{"formula": "UBi2O6", "sg": "P-3m1", "case": "(11-20) surface, 5.8 Å film", "xc": "GGA-PBEsol", "electron affinity χ [eV]": 3.8}
{"formula": "ordered Cd0.4Zn0.6Se0.2S0.2Te0.6", "sg": "Cm", "xc": "Stillinger-Weber (force field)", "incompressibility [GPa]": 58}
{"formula": "BaCuSeF", "sg": "P4/nmm", "case": "(100)-oriented surface, 8.3 Å film", "xc": "HISS+SOC", "theoretical direct gap E_g,dir [eV]": 2.902, "observed": "bulk BaCuSeF (P4/nmm): band gap = 3.0 eV (optical measurement)"}
{"formula": "Co3N", "sg": "P6322", "case": "Mn substituting for Co, 1 in 18", "xc": "GGA-PBEsol", "unit cell dimension a [Å]": 4.469, "unit-cell parameter c [Å]": 4.282, "mean distance between the dopant and its 2 nearest neighbours [Å]": 1.871, "relative change in volume per atom [%]": 0.481}